Calculated properties

At the DFT (r2SCAN) level, Dy2FeC4 (Ibam) (remark: 4f moments left out) shows a magnetic moment per atom of 0.00 μB per atom.
At the the study of a defect (r2SCAN, along one configuration coordinate) level, a Pt dopant on an Ag site (Pt_Ag) in Ag2CuAsO4 (P1) shows a defect emission linewidth (FWHM) at room temperature of 0.31 eV and a Huang-Rhys factor of the defect of 11.1.
According to r2SCAN+rVV10, Hf6Zr3N(130) (Cmc21) has a specific surface energy of 2.10 J/m^2.
At the hybrid DFT (HSE06) level, BaHgSnS4 (Ama2) shows a computed min. direct gap of 2.94 eV and a computed SOC-corrected band gap of 2.91 eV. Experiment gives BaHgSnS4 (Ama2) a band gap of 2.77 eV (powder).
According to r2SCAN+rVV10, Na2InAlTe4 (I-4) has a theoretical density of 4.14 g cm⁻³, a formation energy with respect to competing phases of 13 meV atom⁻¹ and a cohesive energy per atom of 3.08 eV/atom.
According to DFT (r2SCAN), the (0001) surface of CrSnO2 (R-3m) has a WF of 3.14 eV.
According to r2SCAN+U, Co36O37 (P3m1) has a heat of formation of -1.18 eV/atom.
At the r2SCAN+rVV10 level, CsZnBi (P-6m2) shows a theoretical density of 5.91 g cm⁻³, a formation energy with respect to competing phases of -22 meV atom⁻¹, a cohesive energy per atom of 2.04 eV/atom and a density of states at the Fermi level of 0.02 per eV per atom.
According to DFT (r2SCAN), Li2Cu4S3(001) (C2/m) has a specific surface energy of 0.37 J/m^2.
According to hybrid DFT (HSE06), PbCu2HgSeS3 (Cm) has a computed band gap Eg of 0.00 eV.
At the DFT (r2SCAN) level, LiLuCl4 (P2/c) shows a heat of formation of -2.39 eV/atom.
At the DFT (r2SCAN) level, Al2Se3 (aluminum selenide) (Cc) shows an ε_STH − ε_VBM of 0.50 eV and an energy gain upon hole self-trapping of 0.08 eV.
At the DFT (r2SCAN) level, W2AlB2 (Cmmm) shows a theoretical density of 12.48 g cm⁻³, a formation energy with respect to competing phases of 50 meV atom⁻¹, a cohesive energy per atom of 6.68 eV/atom and a density of states at the Fermi level of 0.31 per eV per atom.
At the hybrid DFT (HSE06) level, Ca2PO3N (Pnma) shows a heat of formation of -2.50 eV/atom.
At the DFT (r2SCAN) level, CeZnGeO (P4/nmm) shows a theoretical density of 7.00 g cm⁻³, a formation energy with respect to competing phases of -17 meV atom⁻¹, a cohesive energy per atom of 4.81 eV/atom and a density of states at the Fermi level of 0.32 per eV per atom.
At the RPBE level, the (10-2) surface of β-Ag2Te (P21/c) shows a specific surface energy of 0.07 J/m^2.